Computed values

| compound | space group | functional | result | expt. |
|---|---|---|---|---|
| demicheleite-(Cl) (bismuth sulfide chloride) | - | r2SCANh | lattice constant a 7.798 Å; lattice constant b 3.993 Å; lattice constant c 10.468 Å | a = 7.7, b = 4, c = 9.87 Å (diffraction, on the paper's own axes) |
| sillenite-type bismuth silicon oxide | - | MS2 | lattice constant a 10.082 Å | a = 10.104 Å (sillenite, single crystal) |
| alpha-BiBO | - | r2SCAN+rVV10 | lattice constant a 7.240 Å; lattice constant b 4.765 Å; lattice constant c 6.475 Å; cell angle β 104.70 degrees | a = 7.116, b = 4.993, c = 6.508 Å (monoclinic, crystal structure from earlier work, on the paper's own axes) |
| cesium antimony iodide (Cs₃Sb₂I₉) | P-3m1, #164 | vdW-DF2 | lattice constant a 8.709 Å; lattice constant c 10.787 Å | a = 8.407, c = 10.399 Å (layered polymorph, 300 K, powder XRD) |